First-principles data

| Formula | Space group | System | Functional | Remark | Result | expt. |
|---|---|---|---|---|---|---|
| GeGa2O4 | Ama2 | biaxially strained by +2% in the (010) plane | MACE-MPA-0 (machine-learned potential) | - | volume 15.8 Å³ per atom | - |
| MgSiO3 | P21/m | - | r2SCAN+D3(BJ) | - | calculated band-gap energy 5.66 eV | MgSiO3 (enstatite, Pbca): band gap = 8.8 eV (300 K, normal-incidence specular reflectance) |
| LaPdGa2Si | I4mm | - | DFT (r2SCAN) | - | volume 19.4 Å³ per atom | - |
| In2AlPSb2 | Cm | - | hybrid DFT (HSE06) | - | E_f -0.29 eV per atom | - |
| Ga2O3 | Pbcn | -1% [001] uniaxial strain | hybrid DFT (HSE06) | - | calculated smallest valence-to-conduction band gap at the same k-point 4.526 eV; strain energy 0.888 meV atom⁻¹; applied uniaxial stress (σ > 0 for tension) -3.066 GPa | unstrained Ga2O3 (β, C2/m): smallest direct gap = 4.9 eV (ARPES) |
| Zr2GaC | R3m | - | DFT (PBEsol) | - | volume 16.6 Å³ per atom | - |
| YAuIn | P-62m | - | r2SCAN+rVV10+SOC | - | volume 22.4 Å³ per atom | volume = 22.24 Å³/atom (diffraction) |
| MAX-phase Ta2GaC | - | +2.4% [1-100] uniaxial strain | r2SCAN+SOC | - | volume 14.3 Å³ per atom | - |
| Rb2NaRhI2Br4 | C2/m | - | DFT (PBEsol) | doubtful | hole effective mass (harmonic mean over directions) 2.954 m0 | - |
| TiPd2 | I4/mmm | -2% uniaxial strain along [001] | hybrid DFT (HSE06) | without LO-TO splitting | highest phonon wavenumber at q = 0 (without LO–TO splitting) 221 cm⁻¹ | - |
| LaCuO | P4/nmm | - | DFT (r2SCAN) | - | volume 19.9 Å³ per atom | - |
| Sr3LaY3O9 | R3 | - | DFT (r2SCAN) | - | lowest zone-center optical phonon frequency (negative if imaginary) 63.02 cm⁻¹; mean high-frequency relative permittivity 3.697; n_∞ (orientational average) 1.923; optical anisotropy Δn (n_e − n_o) 0.018 | - |
| TiSi3C4 | P3m1 | - | DFT (r2SCAN) | without LO-TO splitting | highest phonon wavenumber at q = 0 (without LO–TO splitting) 874 cm⁻¹ | - |
| MgCdZn2S4 | Amm2 | - | DFT (LDA) | - | electron effective mass 0.18 m0 | - |
| K3NaN4F2 | Cm | - | PET-MAD-S 1.6 (machine-learned potential) | - | E_f -1.26 eV per atom | - |
| VCr2Co6Al3 | Immm | - | r2SCAN+rVV10 | - | volume 11.4 Å³ per atom | - |
| HfZrMoZn | P4mm | - | SCAN | - | volume 18.1 Å³ per atom | - |
| KSrRhH6 | F-43m | biaxially strained by +2% in the (110) plane | DFT (PBEsol) | - | strain energy 2.058 meV atom⁻¹; mean in-plane normal stress in the tension-positive convention 1.288 GPa | - |
| TaAsS | P21/c | - | DFT (r2SCAN) | - | mean density of states in a window of roughly ±0.4 eV centred on E_F 0.521 states/eV per atom | - |
| Y2ScInN4 | Cmmm | biaxially strained by -2.4% in the (001) plane | DFT (PBEsol) | without LO-TO splitting | highest phonon wavenumber at q = 0 (without LO–TO splitting) 645 cm⁻¹ | - |
| YHfGe | P4/nmm | - | PET-OMat-S (machine-learned potential) | - | elastic constant C44 47.51 GPa; Hill-averaged Poisson ratio 0.289; longitudinal acoustic velocity (polycrystalline average) 4.079 km/s; aggregate shear-wave velocity V_S 2.223 km/s; θ_D from the mean sound velocity 260.5 K | - |
| Ti6ZnAl | Pm-3 | - | PET-OMAD-S (machine-learned potential) | - | bulk modulus 110 GPa | - |
| CdSb2 | P43212 | - | HSE12+SOC | - | volume 35.7 Å³ per atom | - |
| InTe | Fm-3m | -2% uniaxial strain along [111] | WC | - | mean density of states in a window of roughly ±0.2 eV centred on E_F 0.483 states/eV per atom; mean Fermi velocity ⟨v_F⟩ 9.668 10⁵ m/s | - |